First-principles data

Crystal & Symmetry & System & observed & Theory & Result \\
\hline
Ga3AlN3As & P3m1 & C substituting for N (site 1 of 6), 16.7% C & - & GGA-PBEsol & lattice constant a 3.324 Å; lattice constant c 22.85 Å; mean distance from the doped site to its 4 nearest neighbours 1.994 Å; change in volume per atom 0.481 % \\
In3Al4P4As3 & Cm & Te substituting for As (site 3 of 3), 1 in 9 & - & GGA-PBE & lattice constant a 7.117 Å; lattice constant b 4.112 Å; lattice constant c 23.71 Å; mean distance from the doped site to its 4 nearest neighbours 2.734 Å; change in volume per atom 1.583 % \\
monoclinic Fe₃Co₂Pt & P2/m & - & - & GGA-PBE & lattice constant a 6.440 Å; lattice constant b 2.791 Å; lattice constant c 8.460 Å; density 10.70 g/cm³; mean distance to the nearest neighbour 2.483 Å; β of the conventional cell 101.2 ° \\
monoclinic ordered Ga₀.₂₅Al₀.₇₅N & Cm & - & - & GGA-PBE & lattice constant a 11.53 Å; lattice constant b 3.150 Å; lattice constant c 5.453 Å; density 3.931 g/cm³; mean distance to the nearest neighbour 1.909 Å; β of the conventional cell 118.2 ° \\
Mg5Hg3 & P63/mcm & Ga substituting for Hg, 1 in 12 & - & GGA-PBE & lattice constant a 8.355 Å; lattice constant c 5.826 Å; mean distance from the doped site to its 11 nearest neighbours 3.043 Å; change in volume per atom -0.604 % \\
tetragonal ordered Sn₀.₂Si₀.₃Ge₀.₅ & I4̄m2 & B substituting for Si (site 1 of 2), substituted fraction x = 1/9 & - & GGA-PBEsol & lattice constant a 4.026 Å; lattice constant c 28.88 Å; mean distance from the doped site to its 4 nearest neighbours 2.155 Å; change in volume per atom -2.716 % \\
trigonal Sc₂GaN₃ & P3̄m1 & - & - & GGA-PBEsol & lattice constant a 3.128 Å; lattice constant c 7.503 Å; density 5.267 g/cm³; mean distance to the nearest neighbour 2.185 Å; shortest distance between two atoms 2.157 Å \\
trigonal TaSnSe₄ & P3̄m1 & I substituting for Se (next to 3 Sn), substituted fraction x = 1/16 & - & PBE+D3(BJ) & lattice constant a 3.663 Å; lattice constant c 12.45 Å; mean distance from the doped site to its 3 nearest neighbours 3.014 Å; change in volume per atom 3.780 % \\
Ca3GeO & Imma & - & a = 6.69, b = 9.45, c = 6.69 Å (powder X-ray diffraction, on the paper's own axes) & r²SCAN & lattice constant a 6.647 Å; lattice constant b 9.404 Å; lattice constant c 6.671 Å \\
hexagonal MoFeB & P6̄2m & - & - & GGA-PBEsol & lattice constant a 5.876 Å; lattice constant c 3.062 Å; density 8.848 g/cm³; mean distance to the nearest neighbour 2.221 Å; mean distance from Fe to its 12 nearest neighbours 2.435 Å \\
alpha-Si₃N₄ & - & Bi substituting for Si (site 2 of 2), substituted fraction x = 1/12 & - & GGA-PBEsol & lattice constant a 7.981 Å; lattice constant c 5.698 Å; mean distance from the doped site to its 4 nearest neighbours 2.124 Å; change in volume per atom 6.129 % \\
In2Al2N3As & Pm & - & - & r²SCAN & lattice constant a 5.608 Å; lattice constant b 3.537 Å; lattice constant c 6.211 Å; β of the conventional cell 91.45 ° \\
InAuCuSb & P3m1 & - & - & GGA-PBE & lattice constant a 4.296 Å; lattice constant c 5.355 Å; density 9.645 g/cm³; mean distance to the nearest neighbour 2.717 Å; shortest distance between two atoms 2.675 Å \\
rhombohedral Hf₂CN & R3̄m & - & - & GGA-PBEsol & lattice constant a 3.219 Å; lattice constant c 15.77 Å \\
rhombohedral Al₄C₃ & - & - & a = 3.338, c = 25.002 Å (powder X-ray diffraction) & GGA-PBEsol & lattice constant a 3.339 Å; lattice constant c 24.98 Å \\
TaWS₄ & - & La substituting for Ta in a sheet, substituted fraction x = 1/6 & - & GGA-PBEsol & lattice constant a 3.290 Å; lattice constant b 5.715 Å; height between the outermost atoms 3.176 Å; mean distance from the doped site to its 6 nearest neighbours 2.764 Å; change in area per atom 3.664 % \\
rhombohedral SnBiSbS₄ & R3m & - & - & rVV10 & lattice constant a 4.064 Å; lattice constant c 38.08 Å; density 5.285 g/cm³; mean distance to the nearest neighbour 2.805 Å; mean distance from Sn to its 6 nearest neighbours 2.906 Å \\
trigonal CuGaSSe & P3m1 & - & - & GGA-PBEsol & lattice constant a 3.853 Å; lattice constant c 6.301 Å; density 5.006 g/cm³; mean distance to the nearest neighbour 2.299 Å; mean distance from Ga to its 4 nearest neighbours 2.404 Å \\
tetragonal Fe₃CoNi₂ & P4/mmm & Zn substituting for Ni, x_Zn = 12.5% & - & GGA-PBEsol & lattice constant a 2.466 Å; lattice constant c 10.66 Å; mean distance from the doped site to its 12 nearest neighbours 2.508 Å; change in volume per atom 0.305 % \\
rhombohedral ordered Mg₀.₅Zn₀.₅O & R3m & P substituting for O (next to 3 Mg and 1 Zn), biaxially strained by +3% in the (0001) plane ({111} in cubic notation), substituted fraction 1/14 & - & GGA-PBE & lattice constant a 3.369 Å; lattice constant c 16.03 Å; mean distance from the doped site to its 4 nearest neighbours 2.395 Å; change in volume per atom 2.994 % \\
rhombohedral ordered In₀.₅Al₀.₅Sb & R3m & Sn substituting for Sb (next to 3 Al and 1 In), substituted fraction x = 1/14 & - & GGA-PBE & lattice constant a 4.533 Å; lattice constant c 22.35 Å; mean distance from the doped site to its 4 nearest neighbours 2.728 Å; change in volume per atom -0.072 % \\
orthorhombic BN & Fmm2 & +0.75% biaxial strain in the (010) plane & - & rev-vdW-DF2 & lattice constant a 2.531 Å; lattice constant b 6.560 Å; lattice constant c 4.377 Å \\
ZrTiC2 & R-3m & - & - & r²SCAN & lattice constant a 3.211 Å; lattice constant c 15.65 Å \\
trigonal Si₅C₃Ge₂ & P3m1 & - & - & GGA-PBE & lattice constant a 3.283 Å; lattice constant c 14.87 Å \\
Sn2S3Se & P3m1 & - & - & PBE+D3(BJ) & lattice constant a 3.710 Å; lattice constant c 11.77 Å \\
cubic Ta & Im3̄m & - & a = 3.3 Å (cubic), density 16.69 g/cm³ (298 K) & GGA-PBEsol & lattice constant a 3.284 Å; density 16.96 g/cm³; mean distance to the nearest neighbour 2.844 Å; shortest distance between two atoms 2.844 Å \\
WMoSe2Te2 & Pm & Sb substituting for Se (site 3 of 4), 25% Sb & - & PBE+D3(BJ) & lattice constant a 6.153 Å; lattice constant b 3.379 Å; lattice constant c 12.94 Å; mean distance from the doped site to its 3 nearest neighbours 2.776 Å; change in volume per atom -1.093 % \\
3R-AgInO₂ & - & - & a = 3.276, c = 18.875 Å (3-layer polytype, powder X-ray diffraction) & GGA-PBEsol & lattice constant a 3.285 Å; lattice constant c 18.82 Å \\
tetragonal MgAgSb & I4̄m2 & +1.2% biaxial strain in the (001) plane & - & GGA-PBEsol & lattice constant a 4.631 Å; lattice constant c 6.367 Å \\
orthorhombic TiNb₇N₈ & Pmm2 & - & - & r²SCAN & lattice constant a 2.965 Å; lattice constant b 11.05 Å; lattice constant c 5.140 Å \\
rhombohedral InGaO₃ & R32 & - & - & GGA-PBE & lattice constant a 5.330 Å; lattice constant c 14.08 Å \\
tetragonal Ga₃As₂P & I4̄m2 & - & - & r²SCAN & lattice constant a 3.958 Å; lattice constant c 16.76 Å \\